DFT results

With r²SCAN, we obtain for chalcopyrite lithium aluminum ditelluride a hole mass (harmonic mean over directions) of 0.453 m_e.
Calculations on wurtzite boron nitride with DFT-LDA yield a hole mass (harmonic mean over directions) of 0.696 m_e.
Calculations on NaInO2 [R-3m] (-1.5% uniaxial strain along [0001]) with PBE+D3(BJ) (remark: doubtful) yield a hole mass (harmonic mean over directions) of 1.508 m_e.
With LDA (VWN), we obtain for half-Heusler ScNiSb (pressurized to 7.5 GPa) a hole mass (harmonic mean over directions) of 0.374 m_e.
Measurements on unstrained ZnTe (zinc blende, F-43m) find a hole mass of 0.6 m_e (single value). With revPBE+D3(BJ), we obtain for cubic zinc telluride (ZnTe) [F$\bar{4}$3m, cubic] (under biaxial strain of -1.2% in the (001) plane) a hole mass (harmonic mean over directions) of 0.202 m_e, an energy relative to the unstrained cell of 1.542 meV/atom and a mean in-plane stress, positive in tension of -0.755 GPa.
When unstrained CdTe (zincblende, F-43m) is measured, the hole mass is 0.66 m_e. With r2SCAN+D4, we obtain for zinc-blende cadmium(II) telluride [F$\bar{4}$3m, cubic] ((110) biaxial strain, ε$_∥$ = -1.5%, ε$_⊥$ = 0) a hole mass (harmonic mean over directions) of 0.213 m_e, an energy relative to the unstrained cell of 5.448 meV/atom and a mean in-plane stress, positive in tension of -1.525 GPa.
Calculations on hexagonal ordered Ge$_{0.5}$Si$_{0.5}$C [P$\bar{6}$m2, hexagonal] (-3% [1$\bar{1}$00] uniaxial strain) with r2SCAN+D3(BJ) (remark: doubtful) yield a hole mass (harmonic mean over directions) of 0.921 m_e.
With revPBE+D3(BJ), we obtain for rock-salt calcium monoselenide [Fm$\bar{3}$m, cubic] (pressurized to 1.5 GPa) a hole mass (harmonic mean over directions) of 0.388 m_e.
Calculations on tetragonal AlIn$_2$P$_2$As [I$\bar{4}$m2, tetragonal] with mBJ yield a hole mass (harmonic mean over directions) of 0.271 m_e.
Calculations on NaNGeO [R3m] with DFT-LDA (remark: doubtful: the gap is so narrow that the bands may be inverted) yield a hole mass (harmonic mean over directions) of 1.198 m_e.
Calculations on rock-salt barium monosulfide with DFT-LDA yield a hole mass (harmonic mean over directions) of 0.549 m_e.
With PBEsol+D3(BJ), we obtain for GaAl2P2As [P3m1] (+2% biaxial strain in the (0001) plane) a hole mass (harmonic mean over directions) of 0.269 m_e, an energy relative to the unstrained cell of 9.285 meV/atom and a mean in-plane stress, positive in tension of 3.483 GPa.
With GGA-PBEsol, we obtain for CaZnSbF [P4/nmm] (remark: doubtful: the gap is so narrow that the bands may be inverted) a hole mass (harmonic mean over directions) of 0.368 m_e.
With r²SCAN, we obtain for tetragonal rutile tin(IV) oxide (under biaxial strain of -1.6% in the (001) plane) a hole mass (harmonic mean over directions) of 1.378 m_e, an energy relative to the unstrained cell of 6.899 meV/atom and a mean in-plane stress, positive in tension of -5.536 GPa.
With GGA-PBEsol, we obtain for magnesium metasilicate ilmenite (pressurized to 3 GPa) (remark: doubtful) a hole mass (harmonic mean over directions) of 2.458 m_e.
When unstrained InP (F-43m) is measured, the hole mass is 0.56 m_e (300 K). Calculations on zinc-blende InP [F-43m] (-0.75% uniaxial strain along [001]) with PBE+D3 yield a hole mass (harmonic mean over directions) of 0.119 m_e, an energy relative to the unstrained cell of 0.235 meV/atom and a uniaxial stress, positive in tension of -0.382 GPa.
With GGA-PBE, we obtain for tetragonal ordered Ga$_{0.5}$Al$_{0.5}$P [P$\bar{4}$m2, tetragonal] a hole mass (harmonic mean over directions) of 0.276 m_e.
With r²SCAN, we obtain for chalcopyrite lithium gallium ditelluride [I$\bar{4}$2d, tetragonal] a hole mass (harmonic mean over directions) of 0.378 m_e.
With MS2, we obtain for B2NP [P-4m2] (-1.5% biaxial strain in the (001) plane) a hole mass (harmonic mean over directions) of 0.340 m_e.
With GGA-PBEsol, we obtain for zinc-blende BP [F-43m] (-4.5% biaxial strain in the (111) plane) a hole mass (harmonic mean over directions) of 0.281 m_e, an energy relative to the unstrained cell of 75.12 meV/atom and a mean in-plane stress, positive in tension of -24.54 GPa.
With GGA-PBEsol, we obtain for rhombohedral ordered Sc$_{0.5}$In$_{0.5}$N [R3m, rhombohedral] (remark: doubtful) a hole mass (harmonic mean over directions) of 0.937 m_e.
With GGA-PBEsol, we obtain for trigonal CaCd$_2$P$_2$ [P$\bar{3}$m1, trigonal] (with the lattice vectors of CaZn$_2$P$_2$) a hole mass (harmonic mean over directions) of 0.203 m_e.
In experiments on ZnSe (F-43m), the hole mass is 0.6 m_e (zincblende), the shear modulus is 29.1 GPa, the Young's modulus is 67 GPa (polycrystal, standard CVD), the C11 is 85 GPa (cubic, single crystal, 298 K) and the C12 is 50.6 GPa (298 K). Calculations on zinc-blende ZnSe [F-43m] with GGA-PBEsol yield a hole mass (harmonic mean over directions) of 0.216 m_e, a shear modulus (Hill average) of 28.79 GPa, a Young's modulus (Hill average) of 75.28 GPa, an elastic constant C11 of 89.03 GPa and an elastic constant C12 of 53.14 GPa.
Calculations on CuAu-ordered In$_{0.5}$Ga$_{0.5}$P [P$\bar{4}$m2, tetragonal] (under biaxial strain of +2% in the (001) plane) with GGA-PBEsol yield a hole mass (harmonic mean over directions) of 0.150 m_e, a shear modulus (Hill average) of 39.22 GPa, a Young's modulus (Hill average) of 98.71 GPa, an elastic constant C11 of 124.4 GPa and an elastic constant C12 of 27.96 GPa.
Calculations on cubic zirconium oxide sulfide (ZrOS) [P2$_1$3, cubic] with GGA-PBEsol yield a hole mass (harmonic mean over directions) of 0.627 m_e, a shear modulus (Hill average) of 54.61 GPa, a Young's modulus (Hill average) of 145.4 GPa, an elastic constant C11 of 211.2 GPa and an elastic constant C12 of 110.2 GPa.
With GGA-PBEsol, we obtain for rhombohedral Ca$_2$PI [R$\bar{3}$m, rhombohedral] (under biaxial strain of -0.8% in the (11$\bar{2}$0) plane) a hole mass (harmonic mean over directions) of 0.656 m_e, an energy relative to the unstrained cell of 0.955 meV/atom and a mean in-plane stress, positive in tension of -0.622 GPa.
Calculations on oldhamite (calcium monosulfide) with GGA-PBE yield a hole mass (harmonic mean over directions) of 0.509 m_e.
In the lab, GaAs (F-43m) shows a hole mass of 0.51 m_e (300 K), a shear modulus of 46.6 GPa, a Young's modulus of 124 GPa, a C11 of 118.8 GPa (single crystal, 293 K, ultrasonic), a C12 of 53.2 GPa (zincblende, single crystal, pure) and a C44 of 59.6 GPa (zincblende). With GGA-PBEsol, we obtain for zinc-blende gallium monoarsenide a hole mass (harmonic mean over directions) of 0.065 m_e, a shear modulus (Hill average) of 43.02 GPa, a Young's modulus (Hill average) of 106.9 GPa, an elastic constant C11 of 108.9 GPa, an elastic constant C12 of 49.08 GPa and an elastic constant C44 of 54.90 GPa.
Calculations on cubic perovskite potassium magnesium hydride (uniaxial [111] strain of -2.25%, laterally clamped) with PBE+D3(BJ) yield a hole mass (harmonic mean over directions) of 0.680 m_e, an energy relative to the unstrained cell of 2.049 meV/atom and a uniaxial stress, positive in tension of -2.224 GPa.
Calculations on rhombohedral ordered In$_{0.5}$Al$_{0.5}$N [R3m, rhombohedral] (under biaxial strain of +1.5% in the (0001) plane) with GGA-PBE yield a hole mass (harmonic mean over directions) of 0.333 m_e.
With GGA-PBEsol, we obtain for half-Heusler TaCoSn a hole mass (harmonic mean over directions) of 1.218 m_e, a shear modulus (Hill average) of 92.74 GPa, a Young's modulus (Hill average) of 237.8 GPa, an elastic constant C11 of 332.8 GPa and an elastic constant C12 of 106.5 GPa.
Calculations on trigonal GaBPSb [P3m1, trigonal] with AM05 yield a hole mass (harmonic mean over directions) of 0.233 m_e.